Simulation summary

Q: What does DFT (LDA) give for Hf3Te2 (I4/mmm, no. 139) ((001) in-plane biaxial strain of +2.4%)?
A: The density of states N(E) averaged over approximately EF ± 0.2 eV is 0.575 states/eV per atom.

Task: estimate the r2SCAN+rVV10 result for HgGe2O5 (P-1, no. 2).
Answer: orientationally averaged effective hole mass (harmonic average) 2.924 m₀

Task: estimate the r2SCAN+D3(BJ) result for Nb2SiSTe (P3m1, no. 156).
Answer: computed E_gap 0.0 eV

Task: estimate the DFT-HSE06 result for ScAgCu2F8 (I-4, no. 82) ((001) in-plane biaxial strain of +3.6%).
Answer: magnetic moment per atom 0.2 μB per atom

Q: What does HSE06+BSE give for CaTeF6 (C2/m, no. 12)?
A: The Eb^exc of the direct-exciton ground state is 1.753 eV, the spectral position of the lowest-energy bright exciton is 4.010 eV, the strong-absorption edge at α = 10 × 10⁴ cm⁻¹ is 3.844 eV, the reflectance (589 nm) is 5.950 % and the n at 589 nm is 1.645.

Task: estimate the DFT-PBEsol result for FeCuGa2 (P4/mmm, no. 123) (-1.2% uniaxial deformation along [001]).
Answer: orbital part of the moment on the most strongly magnetic element 0.068 μ_B, strain-induced change in total energy 0.082 meV atom⁻¹ and σ_uniaxial (tensile > 0) -0.259 GPa

Task: estimate the AM05 result for orthorhombic copper germanium selenide.
Answer: density of states N(E) averaged over approximately EF ± 0.2 eV 0.173 states/eV per atom

Q: What does DFT-r2SCAN give for orthorhombic Ag3Sn ((100) in-plane biaxial strain of +1%)?
A: The longest Sn–X distance (X = first-shell neighbor) is 3.056 Å and the strain along the (100) plane normal is -1.074 %.

Task: estimate the rev-vdW-DF2 result for SnP2O6F2 (P-3).
Answer: volume per atom 13 Å^3/atom

Experiment gives InSe (hexagonal, P63/mmc) at ambient pressure a density of 5.55 g/cm³. Experiment gives InSe (β, P63/mmc) at ambient pressure a = 4, c = 16.62 Å (exfoliated flakes, X-ray diffraction).
Q: What does HSE06+D3 give for β-InSe (P63/mmc) (at 2 GPa)?
A: The unit cell dimension a is 3.967 Å, the lattice constant c is 16.47 Å, the calculated density is 5.735 g/cm3, the mean nearest-neighbor separation is 2.617 Å, the minimum first-shell distance around Se is 2.617 Å and the longest Se–X distance (X = first-shell neighbor) is 2.617 Å.

Task: estimate the PBEsol+D3(BJ) result for C2N2Te3 (Pnma, no. 62) (remark: doubtful).
Answer: orientationally averaged effective hole mass (harmonic average) 0.790 m₀

Task: estimate the DFT-r2SCAN result for TaPd9Ga2 (I4/mmm) (I4/mmm order with 67% unlike pairs).
Answer: volume per atom 15 Å^3/atom

Task: estimate the DFT-r2SCAN result for BaAuPdGe2 (I-4m2).
Answer: calculated density 8.793 g/cm3, mean nearest-neighbor separation 2.786 Å, unit cell dimension a 4.595 Å, lattice constant c 10.48 Å and average Pd-site bond length (4 nearest neighbors) 2.612 Å

Experimentally, Gd2O2S (P-3m1) has an ordered moment of 6.78 μB (powder, for Gd, 1.8 K, magnetisation plateau above 12 T).
Task: estimate the DFT-r2SCAN result for Gadox (gadolinium oxysulfide).
Answer: largest on-site spin moment 6.753 μ_B

When WAlO4 (C2/m) is measured, the volume is 9.78 Å³/atom (diffraction).
Task: estimate the DFT-r2SCAN result for WAlO4 (P21/c, no. 14).
Answer: volume per atom 10 Å^3/atom

Q: What does DFT (LDA) give for Pt4Ag2InGa (P4/mmm, no. 123)?
A: The density of states N(E) averaged over approximately EF ± 0.4 eV is 0.288 states/eV per atom.

Task: estimate the DFT-r2SCAN result for rubidium lead bromide (R-3c, no. 167).
Answer: ΔHf -1.6 eV per atom

Task: estimate the DFT-HSE06 result for rhenium ditelluride (P-6m2, no. 187) (cell parameters taken from WTe2) (remark: doubtful).
Answer: magnetic moment per atom 0.3 μB per atom

Task: estimate the EAM (force field) result for CoCu2Al4 (C2/m, no. 12) (remark: doubtful: it relaxed to a cell whose proportions differ from the given one's by over 8%).
Answer: bulk modulus 99 GPa

Q: What does optB86b-vdW give for Hf4Se5S3 (Pm) (Pm order with 46% unlike pairs) (remark: doubtful: it includes the strain energy of another functional's geometry)?
A: The relative energy vs. the Pm ordering with 54% heteroatomic pairs is -0.936 meV atom⁻¹.

Task: estimate the EAM (force field) result for Fe3Pd (Pmmn, no. 59) (remark: without LO-TO splitting).
Answer: maximum zone-center phonon frequency (no LO-TO splitting) 245 cm-1

Task: estimate the r2SCAN+D3(BJ) result for BiSH (P3m1, no. 156) (remark: doubtful: the gap is so narrow that the bands may be crossed or inverted).
Answer: computed E_gap 0.1 eV

Q: What does PET-OMat-S (machine-learned potential) give for Mo3RuIrPt (Amm2) (-1.2% uniaxial strain along [001])?
A: The strain-induced change in total energy is 1.671 meV atom⁻¹ and the σ_uniaxial (tensile > 0) is -3.017 GPa.

Q: What does MACE-MPA-0 (machine-learned potential) give for Mo2RhAl (P4/mmm, no. 123)?
A: The softest optical mode frequency at q = 0 (negative if unstable) is 131.6 cm-1.

Q: What does GAM give for SbInF6 (R-3) (remark: doubtful: it relaxed to a cell whose proportions differ from the given one's by over 8%)?
A: The volume per atom is 18 Å^3/atom.

Q: What does MACE-MPA-0 (machine-learned potential) give for KRhGeS4 (Imma, no. 74) (remark: without LO-TO splitting)?
A: The maximum zone-center phonon frequency (no LO-TO splitting) is 358 cm-1.

Task: estimate the DFT-PBEsol result for Cs2PbHfSe4 (P2/m, no. 10).
Answer: orientationally averaged effective hole mass (harmonic average) 0.345 m₀, G_Hill 21.77 GPa, modulus of elasticity (Hill average) 54.72 GPa, Poisson's ratio νH in the Hill approximation 0.257 and polycrystalline longitudinal elastic wave velocity vl 3.212 km/s

Q: What does DFT-HSE06 give for Ir7Ni (Fm-3m, no. 225) (remark: doubtful: it includes the strain energy of another functional's geometry)?
A: The ΔHf is 0.0 eV per atom.

Task: estimate the OFR2 result for Ti3W2Rh (I4/mmm, no. 139) (ordered I4/mmm structure with 67% unlike-atom pairs) (remark: doubtful: it includes the strain energy of another functional's geometry).
Answer: energy per atom referenced to the P4/mmm atomic arrangement 17.20 meV atom⁻¹

Q: What does AK13 give for C6H6In2F2O4 (P-1, no. 2) (pressurized to 1 GPa)?
A: The computed minimum direct band gap is 3.860 eV.

Task: estimate the DFT-HSE06 result for B2Al4As5P (P3m1, no. 156).
Answer: computed minimum direct band gap 1.095 eV and orientationally averaged effective hole mass (harmonic average) 0.305 m₀

Q: What does DFT-r2SCAN give for Ag2FeSnS4 (Fmm2, no. 42) (+2% equibiaxial strain in (001), other strain components zero)?
A: The largest on-site spin moment is 3.344 μ_B.